Simulation summary

DFT (r2SCAN) gives NaTaN2 (R-3m) (-2.4% biaxial strain in the (11-20) plane) a V/N of 11 Å³ per atom.

revPBE+D3(BJ) predicts that CaSn2Ge2 (P-3m1) has a V/N of 25 Å³ per atom.

DFT (r2SCAN) predicts that B19 WIr (+1.5% biaxial strain in the (001) plane) has a V/N of 15 Å³ per atom. In the lab, unstrained WIr (Pmma) shows a volume of 14.78 Å³/atom (diffraction).

DFT (PBEsol) gives beta-strontium carbodiimide (R-3m) a V/N of 17 Å³ per atom. Experimentally, SrCN2 (R-3m) has a volume of 17.12 Å³/atom (293 K, diffraction).

LDA+SOC predicts that AuCu3-type MgPd3 has a V/N of 14 Å³ per atom.

EAM (force field) predicts that W3Mo (P42/mmc) has a V/N of 17 Å³ per atom.

MEAM (force field) predicts that 2H-aluminium nitride (at 20 GPa) has a V/N of 10 Å³ per atom. In experiments on AlN (P63mc) at ambient pressure, the volume is 10.43 Å³/atom (diffraction).

DFT (PBEsol) gives rock-salt ScSb (Fm-3m) (-0.5% biaxial strain in the (110) plane) a V/N of 24 Å³ per atom. When unstrained ScSb (Fm-3m) is measured, the volume is 25.05 Å³/atom (diffraction).

DFT (PBEsol) predicts that lithium nitrate (R-3c) (+2.4% biaxial strain in the (0001) plane) has a V/N of 10 Å³ per atom.

DFT (PBE) gives zinc-blende CdTe (F-43m) (at 8 GPa) a V/N of 31 Å³ per atom. In the lab, CdTe (F-43m) at ambient pressure shows a volume of 34.01 Å³/atom (diffraction).

DFT (PBEsol) gives fluorite-type SrCl2 (Fm-3m) (+1% biaxial strain in the (001) plane) a V/N of 28 Å³ per atom. Experiment gives unstrained SrCl2 (Fm-3m) a volume of 28.30 Å³/atom (diffraction).

DFT (PBE) gives w-boron nitride (at 16 GPa) a V/N of 6 Å³ per atom. In experiments on BN (F-43m) at ambient pressure, the volume is 5.91 Å³/atom (diffraction).